1. W$_{2}$MoS$_{2}$Se$_{4}$ (P3m1, no. 156): r2SCAN (remark: doubtful: it includes the strain energy of another functional's geometry) formation energy -0.74 eV/atom
2. NbSe2 (P63mc): rev-vdW-DF2 volume per atom 21.7 A^3/atom [measured: NbSe2 (P-6m2): volume 22.24 Å³/atom (diffraction)]